Simulation summary

1. monoclinic OsGe2 in C2/m: MS2 lattice parameter a 8.963 Å, b lattice parameter 3.074 Å, c lattice constant 7.641 Å, β 119.15 deg
2. monoclinic BaGa4Se7 in Pc: BLYP mean atomic volume 30.3 Å3/atom [measured: volume = 26.01 Å³/atom (93 K, diffraction)]